orthorhombic TlCu2Br3 (Cmc21) | r²SCAN+rVV10 | bulk modulus B_0 23 GPa
LaNi4Be (P6/mmm) | r2SCAN | bulk modulus B_0 139 GPa
YPt2B2 (C2/c), no spin | PBE | bulk modulus B_0 174 GPa
trigonal ScCu2C2 (P-3m1) | r2SCAN | bulk modulus B_0 186 GPa
Pa3ZrS4 (Pm-3m) | r2SCAN | bulk modulus B_0 144 GPa
WC-type tantalum mononitride | r2SCAN | bulk modulus B_0 361 GPa; vs expt.: bulk modulus 351 GPa (powder, in situ high-pressure X-ray diffraction)
cubic CuBe4Al (F-43m) | r2SCAN | bulk modulus B_0 132 GPa
CoPa2O6 (C2/m) | r²SCAN+U | bulk modulus B_0 181 GPa
LiCaAs (P-62m) | r2SCAN | bulk modulus B_0 48 GPa
tetragonal SrPd2As2 (I4/mmm) | PBE | bulk modulus B_0 80 GPa
tetragonal CaPd2As2 (I4/mmm) | r2SCAN | bulk modulus B_0 97 GPa
CaV2B6 (P6/mmm) | PBE | bulk modulus B_0 209 GPa
monoclinic Mn2NiCu2 (C2/m) | r2SCAN | bulk modulus B_0 137 GPa
tetragonal CsTlTe2 (I4/mcm) | r²SCAN+rVV10 | bulk modulus B_0 18 GPa
RbPN2 (R-3m) | PBE | bulk modulus B_0 134 GPa
orthorhombic BaBe4O5 (Pmn21) | r2SCAN | bulk modulus B_0 113 GPa
LiFeAlSi (F-43m) | r2SCAN | bulk modulus B_0 104 GPa
rhombohedral K3Ag2Te2Cl (R-3m) | r²SCAN+rVV10 | bulk modulus B_0 26 GPa
orthorhombic gadolinium orthoborate (Pnma) | r²SCAN+rVV10 | bulk modulus B_0 134 GPa; vs expt.: GdBO3 (monoclinic pseudo-vaterite, C2/c): bulk modulus 170 GPa (nanostructure, 300 K, synchrotron powder XRD in diamond anvil cell)
orthorhombic WIrB (Pnma) | r2SCAN | bulk modulus B_0 355 GPa
tetragonal TiNi2Al5 (P4/mmm) | r2SCAN | bulk modulus B_0 135 GPa
cubic GdMg3 (Pm-3m) | PBE | bulk modulus B_0 38 GPa
tetragonal LuAu2 (I4/mmm) | r2SCAN | bulk modulus B_0 121 GPa
cubic strontium difluoride (Fm-3m) | r2SCAN | bulk modulus B_0 74 GPa; vs expt.: bulk modulus 74 GPa
LaIn2 (Imma) | r2SCAN | bulk modulus B_0 57 GPa
monoclinic V5B4S4 (C2/m) | PBE | bulk modulus B_0 146 GPa
monoclinic ThGeF8 (P21/m) | r²SCAN+rVV10 | bulk modulus B_0 63 GPa
orthorhombic Ta2NbWCo2 (Fmm2) | r2SCAN | bulk modulus B_0 249 GPa
rhombohedral Tl4SnTe3 (R-3m) | r²SCAN+rVV10 | bulk modulus B_0 26 GPa
trigonal La2GdNi6 (P-3m1) | r2SCAN | bulk modulus B_0 115 GPa
cubic Rh8Cd5Sn3 (Pm-3m) | r2SCAN | bulk modulus B_0 168 GPa
tetragonal TiW2O6 (P42/mnm) | r2SCAN | bulk modulus B_0 282 GPa